First-principles data

crystal  symmetry  system  functional  remark  result  experiment
orthorhombic zirconium silicate (ZrSiO4)  #26  -  DFT (PBEsol)  -  formation energy -2.93 eV/atom  ZrSiO4 (I41/amd): formation enthalpy -2024 kJ/mol (298 K, NIST-JANAF thermochemical tables)
cubic potassium hexachlorostannate (K2SnCl6)  #225  +2.4% [110] uniaxial strain, lateral dimensions fixed  HSE06 hybrid DFT  -  calculated band gap 3.66 eV  -
trigonal InGa3Se3S  #156  -2.4% isotropic strain within the (0001) plane  PBE+D3(BJ)  -  lattice constant a 3.703 Å; lattice constant c 16.24 Å; density 5.108 g/cm³; mean distance to the nearest neighbour 2.463 Å; shortest distance from Ga to its first shell of neighbours 2.440 Å; longest distance from Ga to its first shell of neighbours 2.619 Å  -
Heusler Ni2MnSn  Fm-3m  -  SevenNet-l3i5 (machine-learned potential)  -  formation energy -0.20 eV/atom  formation enthalpy -118.8 kJ/mol, or -0.3078 eV/atom (298 K, direct reaction calorimetry)
orthorhombic CaZrPd2Pb  #65  -  DFT (PBEsol)  -  lattice constant a 10.56 Å; lattice constant b 11.07 Å; lattice constant c 3.529 Å; density 8.882 g/cm³; mean distance to the nearest neighbour 2.799 Å; shortest distance from Pb to its first shell of neighbours 3.005 Å  -
monoclinic In2Al5P2Sb5  #8  -  PBE+D4  -  volume 27.8 Å³/atom  -
orthorhombic Pt2NiAg2Cu7  #25  (001) biaxial strain, ε∥ = +2%, ε⊥ = 0  DFT-LDA  -  density of states within about 0.4 eV of the Fermi level 0.474 states/eV per atom; mean in-plane stress, positive in tension 7.446 GPa  -
orthorhombic In2AlSbAs2  #44  -  WC  -  elastic Debye temperature 252.6 K  -
CdTi2GeO6  R3  -  SevenNet-l3i5 (machine-learned potential)  without LO-TO splitting  highest zone-center phonon frequency 651 cm-1  -
2H-WSe2  P63/mmc  -1.2% biaxial strain in the (0001) plane  optB88-vdW  -  volume 21.1 Å³/atom  unstrained WSe2 (P63/mmc): volume 20.26 Å³/atom (diffraction)
monoclinic GeSiO4  #5  -3% isotropic strain within the (001) plane  DFT (PBEsol)  -  energy relative to the unstrained cell 5.922 meV/atom; mean in-plane stress, positive in tension -2.119 GPa  -
ZrTiN2Br2  Pmm2  -  PBE+D3(BJ)  doubtful  mean electronic relative permittivity 7.366  -